HSE06+D3 predicts that a nanosheet of Sc₂S₂BrI (space group Pmm2, orthorhombic) (1-layer-thick film) has a calculated electronic band gap of 2.9 eV.

optB88-vdW predicts that the (10-11) surface of Co4Pd (space group R-3m) (4.4 Å film) has an E_vac − E_F of 4.5 eV.

r2SCAN predicts that V_Ba (q = 0) (site 1 of 2) in Ba₃ZrTa₂O₉ (space group P4/mmm, tetragonal) (30-atom supercell) has a density of electronic states g(E) within roughly 0.4 eV on either side of the Fermi level of 0.172 states/eV per atom.

r2SCAN predicts that a neutral P vacancy in In3GaP2As2 (space group Fmm2) (32-atom cell) has an average outward relaxation of the first-neighbor shell around the defect of -0.144 Å and a largest displacement of a host atom of 0.588 Å.

r2SCAN+D3(BJ)-ATM+SOC predicts that the (010) face of Hf₂TiMoN₂ (space group Amm2, orthorhombic) (film 14.9 angstroms in thickness) has a surface energy σ of 2.8 J/m².

HSE06 gives Hg substituting for Bi in Bi4Si3O12 (space group I-43d) (1 in 8) (remark: doubtful: it includes the strain energy of another functional's geometry) a substitution energy E_sub of 5.0 eV.

r2SCAN predicts that Hᵢ (q = 0) in NbWCo₄ (space group P-3m1, trigonal) (36-atom supercell) has a largest displacement of a host atom of 0.081 Å.

PBEsol predicts that Ge substituting for In (site 1 of 2) in Zr5AgIn4 (space group P4/mmm) (1 in 16) has a substitution energy E_sub of -0.1 eV.

r2SCAN gives the (110) surface of Zr4Cu3 (space group I4/mmm) (11.4 Å film) an E_vac − E_F of 3.9 eV.

PBEsol gives In₄Ga₄Te₇I (space group Cm, monoclinic) (near pair) (remark: doubtful) a binding energy E_b of the defect pair (negative for attraction) of -0.037 eV.

HSE06+D3 predicts that a nanosheet of HfPt₃Se₈ (space group C2/m, monoclinic) (2-layer stack) has a cleavage energy of 0.3 J/m².

HLE16 predicts that Na2MnBr2Cl2 (space group Pmm2) (remark: doubtful) has a hole eff. mass (directional harmonic avg.) of 4.449 m₀.

HSE06 gives a nanosheet of PbI₂ (plumbous iodide) (space group P3m1, trigonal) (2-layer stack) a calculated electronic band gap of 3.2 eV. Experiment gives PbI2 (R-3m) a band gap of 2.98 eV (film, 1 layer, scanning tunnelling spectroscopy).

r2SCAN+SOC gives Al_Ag (q = 0) in TiAgAl₂ (space group I-4m2, tetragonal) (36-site supercell, all Δμ = 0 relative to the elemental phases) a formation enthalpy of -1.1 eV.

LDA+U gives the (100) face of ZnAlNO (space group Pca2₁, orthorhombic) (film 13.7 angstroms in thickness) (remark: doubtful: it includes the strain energy of another functional's geometry) a surface energy σ of 1.8 J/m².

LDA gives K₂InBiBr₆ (space group R3, rhombohedral) a calculated largest gap near E_F of 1.831 eV and a calculated energy gap between occupied and unoccupied states of 1.831 eV.

rev-vdW-DF2 predicts that the (110) face of ordered Sn₀.₅Ge₀.₂₅Si₀.₂₅ (space group I-42d, tetragonal) (hydrogen-terminated film, 8.6 Å thick) has an EA of 3.7 eV.

BEEF-vdW gives P_N in Hf₄BN₂ (space group Cmcm, orthorhombic) (sublattice concentration 1/12) a density of electronic states g(E) within roughly 0.4 eV on either side of the Fermi level of 0.388 states/eV per atom.

rVV10 predicts that Co₃NiSe₄S₄ (space group C2/m, monoclinic) has a density of electronic states g(E) within roughly 0.4 eV on either side of the Fermi level of 0.689 states/eV per atom and a mixing energy relative to Co₃NiSe₈ and Co₃NiS₈ in the C2/m structure of -0.251 meV/atom.

r2SCAN predicts that Mn₂V₃O₈ (space group C2/m, monoclinic) has a unit-cell parameter a of 10.53 Å, a unit cell dimension b of 5.815 Å and a unit-cell parameter c of 4.835 Å.

PBEsol predicts that PrAu2Si2 (space group I4/mmm) (remark: doubtful) has a density of electronic states g(E) within roughly 0.2 eV on either side of the Fermi level of 1.763 states/eV per atom.

MS1 gives the (101) face of K₂SCl₄Br₂ (space group I4/m, tetragonal) (film 11.3 angstroms in thickness) (remark: doubtful: it includes the strain energy of another functional's geometry) a surface energy σ of 0.1 J/m².

rSCAN gives Ac₄Cd₄AsP₃O₄ (space group I4mm, tetragonal) (remark: doubtful: it includes the strain energy of another functional's geometry) a mixing energy relative to AcCdPO and AcCdAsO in the P4/nmm structure of 1.020 meV/atom.

HISS predicts that V_Ga (q = 0) in Y₃GaN (space group Pm-3m, cubic) (40-atom supercell) has a density of electronic states g(E) within roughly 0.4 eV on either side of the Fermi level of 0.506 states/eV per atom.